Calculated properties

r2SCAN meta-GGA gives ordered MgS₀.₈Te₀.₂ (I4̄m2, tetragonal) (biaxially strained by +1% in the (001) plane) an average volume per atom of 24.7 Å³ per atom.
PBEsol+D4 gives AuCu₂PSe₄ (I4̄2m, tetragonal) an E_f of -0.03 eV atom⁻¹.
HSE06 hybrid DFT predicts that LaLuCu₂O₂Se₂ (P4mm, tetragonal) (biaxially strained by +1% in the (100) plane) has a computed energy band gap of 2.03 eV.
GGA-PBEsol gives ordered In₀.₄Al₀.₄Ga₀.₂P₀.₈As₀.₂ (Imm2, orthorhombic) an average volume per atom of 22.7 Å³ per atom.
r2SCAN meta-GGA predicts that zinc-blende mercury telluride (biaxially strained by +1% in the (110) plane) has an E(ε) − E(0) of 1.350 meV/atom and an average in-plane stress (σ_xx + σ_yy)/2 (tensile > 0) of 0.627 GPa.
r2SCAN meta-GGA gives PtNi₂Co₃ (P4/mmm, tetragonal) a net magnetic moment μ of 1.26 μB per atom.
GGA-PBEsol gives Ta₄Mo (I4/m, tetragonal) an electron-phonon resistivity at 300 K of 15.7 μΩ·cm.
vdW-DF3-opt2 predicts that InGaSe3 (P63/mmc) has a bulk modulus B of 58 GPa.
GGA-PBEsol predicts that HfTiMo2 (Fm-3m) has a bulk modulus B of 179 GPa.
DFT-LDA predicts that Sn4S3Se (I4/mmm) (remark: doubtful: it includes the strain energy of another functional's geometry) has an E_f of -0.49 eV atom⁻¹.
HSEsol gives MgCrCl₆ (R3̄, rhombohedral) (remark: doubtful) a computed energy band gap of 0.31 eV.
r2SCAN meta-GGA gives HfAu₅Al₄ (P4/mmm, tetragonal) a theoretical density of 12.64 g/cm^3, an average nearest-neighbor distance of 2.756 Å, a cell length a of 3.258 Å, a lattice parameter c of 15.73 Å and a d_avg (Au site to first-shell neighbours) of 2.933 Å.
r²SCAN+rVV10 gives Pb2GaNbO6 (P4/mmm) (remark: doubtful) a conduction-band effective mass of 0.44 m_e.
OFR2 predicts that Ga₃AlAs₃N (Pmm2, orthorhombic) (fixed Ga₃AlP₃N cell) has a computed energy band gap of 0.00 eV.
rev-vdW-DF2 predicts that In₃Te₄ (R3̄m, rhombohedral) (ε = +1.5% along [11̄00], all other strain components zero) has a density of states N(E) averaged over approximately E_F ± 0.2 eV of 0.227 states/eV per atom.
WC gives BaMnGa₂Ge (P4/mmm, tetragonal) (+2.4% biaxial strain in (100), no Poisson relaxation) a density of states N(E) averaged over approximately E_F ± 0.2 eV of 0.452 states/eV per atom, an E(ε) − E(0) of 15.63 meV/atom and an average in-plane stress (σ_xx + σ_yy)/2 (tensile > 0) of 4.685 GPa.
r²SCANh gives BVO (C2, monoclinic) an average volume per atom of 15.5 Å³ per atom. When BiVO4 (Pbcn) is measured, the volume is 13.51 Å³/atom (diffraction).
GGA-PBEsol predicts that WMo8 (I4/mmm) (+3.6% biaxial strain in the (100) plane, other dimensions held) has a lowest zone-center optical phonon frequency (negative if imaginary) of 107.9 cm-1.
PET-OMAD-S (machine-learned potential) gives PtAu (R-3m) (on the lattice of PtPd) a lowest zone-center optical phonon frequency (negative if imaginary) of 94.99 cm-1.
r2SCAN meta-GGA gives MnCrAlB₂ (C2/m, monoclinic) an E_f of -0.39 eV atom⁻¹.
HSEsol gives Ba4MgZn3Ge4 (I-42m) a computed energy band gap of 0.00 eV.
DFT-LDA predicts that RhPt3 (Pmmm) has an E_f of -0.01 eV atom⁻¹.
BLYP gives CoAgTe4 (P2/m) (at 0.5 GPa) an average volume per atom of 29.0 Å³ per atom.
HISS+SOC predicts that Ga₂Si (C2/m, monoclinic) (fixed Ga₂Al cell) has a density of states N(E) averaged over approximately E_F ± 0.2 eV of 0.344 states/eV per atom and an avg. Fermi velocity v_F of 13.42 10⁵ m/s.